How well do first-principles methods describe HoCuAs2 (P4/nmm)?

Lattice constant c
- experiment: 9.8 Å (ZrCuSi2 type, 4.5 K, high-resolution neutron powder diffraction)
- experiment: 9.804 Å (diffraction)
- experiment: 9.804 Å (powder X-ray diffraction)
- calculated, GGA-PBEsol: 9.553 Å

Lattice constant a
- experiment: 3.868 Å (powder X-ray diffraction)
- experiment: 3.861 Å (ZrCuSi2 type, 4.5 K, high-resolution neutron powder diffraction)
- calculated, GGA-PBEsol: 3.872 Å

Volume
- experiment: 18.34 Å³/atom (diffraction)
- calculated, GGA-PBEsol: 17.9 Å³/atom
- calculated, MACE-MPA-0 (machine-learned potential): 18.76 Å³/atom
- calculated, r²SCAN: 18.39 Å³/atom